AgCrO2 [P2/m, monoclinic] was studied in PBEsol+U, where its net magnetic moment μ equals 0.0 μB/atom.
4H-Au (+0.75% axial strain in the [0001] direction) was studied in PBEsol, where its mean ε_trans equals -0.294 %.
MnCu2In [Fm-3m, cubic] was studied in LDA, where its V/N equals 14 Å³/atom. In experiments on it, the volume is 15.02 Å³/atom (diffraction).
SnCdSe2 [P4/mmm, tetragonal] (+2.4% axial strain in the [001] direction) was studied in PET-OMAD-S (machine-learned potential), where its strain-induced change in total energy equals 4.207 meV/atom and its uniaxial stress σ (positive in tension) equals 2.247 GPa.
AlSb [P63/mmc, hexagonal] was studied in rSCAN (remark: doubtful: it includes the strain energy of another functional's geometry), where its total energy per atom referenced to the wurtzite (B4) structure equals 277.0 meV/atom.
ScPS4 [I-4, tetragonal] was studied in PBE, where its min. optical phonon freq. at Γ (imag. as negative) equals 66.52 cm-1, its one-third of the trace of the high-frequency dielectric tensor equals 5.491 and its long-wavelength index of refraction (isotropic average) equals 2.343.
BaCaTi2O6 [Amm2, orthorhombic] was studied in r2SCAN, where its maximum distance from Ba to its first-shell neighbors equals 2.899 angstrom.
Within PBEsol, RuFeTe4 [P2/m, monoclinic] (+2% axial strain in the [010] direction) (remark: doubtful: the gap is so narrow that the bands may be crossed or inverted) is found to have a theoretical bandgap of 0.1 eV.
BaSr2MgGe2O8 [P-3m1, trigonal] ((0001)-plane biaxial strain: -4.5%, cell clamped out of plane) was studied in SevenNet-l3i5 (machine-learned potential), where its strain-induced change in total energy equals 41.14 meV/atom and its direction-averaged in-plane stress σip (positive for tension) equals -11.18 GPa.
Cs2LiInCl6 [Fm-3m, cubic] was studied in PBE, where its V/N equals 29 Å³/atom. Measurements on Cs2LiInCl6 (R-3m) find a volume of 28.02 Å³/atom (diffraction).
TiAg [P4/nmm, tetragonal] (at the lattice parameters of TiCd) was studied in PBEsol, where its DOS near EF (about ±0.2 eV) equals 0.710 states/eV per atom, its orientationally averaged unscreened plasma frequency equals 4.192 eV, its bare in-plane plasma frequency ωp,ab equals 4.505 eV, its bare c-axis plasma frequency ωp,c equals 3.484 eV, its ⟨ρλ⟩ (orientational average) equals 13.75 10⁻¹⁶ Ω m² and its ab-plane ρ × λ equals 13.36 10⁻¹⁶ Ω m².
Li4NbO4 [I4/m, tetragonal] was studied in PBEsol, where its lattice constant a equals 7.634 angstrom, its lattice parameter c equals 3.257 angstrom, its crystal density equals 3.231 g/cc and its average nearest-neighbor distance equals 1.924 angstrom.